First-principles data

Within DFT-r2SCAN, pyrochlore Lu2V2O7 (+2.4% uniaxial strain along [110]) is found to have a lowest optical phonon at the zone centre (negative if imaginary) of -108.0 cm⁻¹.

ScCu2AlO4 (P-3m1, #164) was studied in r²SCAN+D3(BJ)-ATM, where its static dielectric constant equals 11.

Within DFT-PBEsol, KNaPb2Br6 (R3, #146) (+0.8% uniaxial strain along [1-100]) is found to have a static dielectric constant of 16.

Mo3SSe4Te (Cm, #8) (-1.2% biaxial strain in the (100) plane) was studied in TASK, where its calculated band gap equals 1.1 eV.

Within DFT-PBEsol, Ba2Sr2As2O (I4/mmm, #139) is found to have a volume of 29 Å³/atom.

Within DFT-r2SCAN, Ag2Ni5 (I4/mmm, #139) is found to have a density of states within about 0.2 eV of the Fermi level of 0.994 states/eV per atom, a spin polarisation near the Fermi level of -70.40 % and a largest spin moment on one atom of 0.804 μB.

zinc-blende GaN (+2.4% biaxial strain in the (110) plane) was studied in DFT-r2SCAN, where its density equals 5.898 g/cm³, its mean distance to the nearest neighbour equals 1.960 Å, its shortest distance from N to its first shell of neighbours equals 1.960 Å, its longest distance from N to its first shell of neighbours equals 1.983 Å and its strain normal to the (110) plane equals -1.183 %. Experiment gives unstrained GaN (zincblende, F-43m) a density of 6.095 g/cm³.

Within DFT-PBEsol, V2Ru2PtAu3 (Fmmm, #69) is found to have a bulk modulus of 236 GPa.

TiIrCoAl (F-43m, #216) was studied in DFT-PBEsol, where its formation energy equals -0.8 eV/atom.

Within BEEF-vdW, L12 Ag3In (-0.5% uniaxial strain along [111]) (remark: doubtful: the k-mesh, or the interpolation on it, may be too coarse) is found to have an energy relative to the unstrained cell of 0.007 meV/atom and a uniaxial stress, positive in tension of -0.122 GPa.

Sn3Se4Te2 (P-3m1) was studied in rev-vdW-DF2, where its elastic constant C33 equals 20.11 GPa, its elastic constant C44 equals 8.92 GPa and its Poisson's ratio (Hill average) equals 0.314.

Within MACE-MPA-0 (machine-learned potential), SrPb4Se2S3 (Immm, #71) is found to have a highest zone-centre vibration of the computed cell of 247.9 cm⁻¹ and an energy of mixing from SrPb4Se5 and SrPb4S5 in the Immm structure of 11.96 meV/atom.

Within HSE12s, CaZnP (C2/m, #12) (+1% uniaxial strain along [010]) is found to have a calculated smallest direct gap of 1.223 eV, an energy relative to the unstrained cell of 0.565 meV/atom and a uniaxial stress, positive in tension of 0.815 GPa.

Within DFT-PBEsol, SrLaZn2Si2 (P-3m1, #164) is found to have a volume of 22 Å³/atom.

CsAgCl2 (P4/nmm, #129) was studied in DFT-PBEsol, where its static dielectric constant equals 9.

Ag4Cl3Br (I-42m) (+1.5% uniaxial strain along [001]) was studied in r²SCAN-L, where its calculated band gap equals 1.4 eV.

BiAuF6 (Fm-3m, #225) was studied in DFT-HSE06, where its volume equals 20 Å³/atom.

BaMgSb (I4/mmm, #139) was studied in DFT-PBEsol (remark: without LO-TO splitting), where its highest zone-center phonon frequency equals 214 cm-1.

Within r²SCAN+D4, LiSr2AgSb2 (P-6m2, #187) is found to have a mean electron effective mass of 0.31 m_e.

Within DFT-PBEsol, Ca3S2Se (Immm, #71) (remark: doubtful) is found to have a mean electron effective mass of 0.39 m_e.

Cd2Si (Fm-3m, #225) was studied in vdW-DF2, where its elastic constant C44 equals 7.80 GPa, its Poisson's ratio (Hill average) equals 0.389, its longitudinal speed of sound in a polycrystal equals 2.812 km/s, its transverse speed of sound in a polycrystal equals 1.201 km/s and its elastic Debye temperature equals 136.4 K.

LiNbSeO6 (R3, #146) (on the lattice of LiNbTeO6) was studied in TASK, where its calculated smallest direct gap equals 2.215 eV.

Within DFT-HSE06, antiperovskite Sr3NSb (Pm-3m) (-2% biaxial strain in the (001) plane) is found to have a calculated band gap of 0.8 eV. In experiments on Sr3NSb (Pm-3m), the optical gap is 1.15 eV (at an unstated temperature, by diffuse reflectance, on a powder).

Within HSE03, In2Ga3P3As2 (R3m, #160) (+1% biaxial strain in the (11-20) plane) is found to have a calculated smallest direct gap of 0.593 eV, an energy relative to the unstrained cell of 2.239 meV/atom and a mean in-plane stress, positive in tension of 1.502 GPa.